First-principles data

- PtFe5 in Cmmm: EAM (force field) shear modulus (VRH average) 88.61 GPa, Hill-averaged Young's modulus 233.4 GPa
- NbTaO4 in Cmmm, under 2 GPa: PBEsol calculated VBM–CBM gap 0.00 eV
- TaWO4 in P-6m2, +1.5% equibiaxial strain in (0001): r2SCAN+SOC calculated VBM–CBM gap 0.00 eV
- La2Ti2O7 in Cmc21: PBEsol formation energy from the elements -3.46 eV per atom
- CaPbSn2O6 in P4/mmm, under 15 GPa: PET-OMat-S (machine-learned potential) average volume per atom 12.6 Å³/atom
- AuPSn2O6 in Pmm2: PBE density ρ 6.930 g cm⁻³, average nearest-neighbour interatomic distance 1.984 Å, unit cell dimension a 3.991 Å, b-axis lattice constant 8.323 Å, c lattice constant 4.050 Å, mean distance between the phosphorus site and the 4 closest atoms 1.871 Å
- ScTaAl2As2 in F222: PET-OMAD-S (machine-learned potential) formation energy from the elements -0.46 eV per atom
- Ti5CN4 in C2/m: LDA near-Fermi-level density of states (DOS, window half-width ≈ 0.2 eV) 0.342 states/eV per atom
- MoNbCN in P4/mmm: r²SCAN calculated VBM–CBM gap 0.00 eV
- BiRuAl2S6 in R3, at 5 GPa: CHGNet 0.3.0 (machine-learned potential) average volume per atom 18.0 Å³/atom
- AuZn2Ga2 in Ccc2, -1.5% (010) biaxial strain, out-of-plane dimension fixed: PBE+D3 (remark: doubtful: the k-mesh, or the interpolation on it, may be too coarse) near-Fermi-level density of states (DOS, window half-width ≈ 0.2 eV) 0.293 states/eV per atom
- HfCrN2 in P-6m2: LDA (remark: doubtful) near-Fermi-level density of states (DOS, window half-width ≈ 0.2 eV) 0.392 states/eV per atom
- Ga6SbPSe4 in C2/m: PBE+D3(BJ) near-Fermi-level density of states (DOS, window half-width ≈ 0.4 eV) 0.306 states/eV per atom
- Pb2HfTiO6 in Pmm2, +1.5% uniaxial strain along [010]: PBE calculated VBM–CBM gap 2.35 eV
- fcc Pt: PBE near-Fermi-level density of states (DOS, window half-width ≈ 0.2 eV) 1.887 states/eV per atom, avg. Fermi velocity v_F 4.080 10⁵ m/s, shear modulus (VRH average) 61.24 GPa, Hill-averaged Young's modulus 169.9 GPa, stiffness matrix element C11 313.0 GPa, stiffness matrix element C12 219.4 GPa; vs experimental value: shear modulus 60.8 GPa (293 K), Young's modulus 168 GPa (293 K), C11 346.7 GPa (fcc, 298 K), C12 245.8 GPa (single crystal, 300 K, inelastic X-ray scattering)
- Si4GeC3 in P-43m, -2% equibiaxial strain in (110): SevenNet-0 (machine-learned potential) average volume per atom 12.4 Å³/atom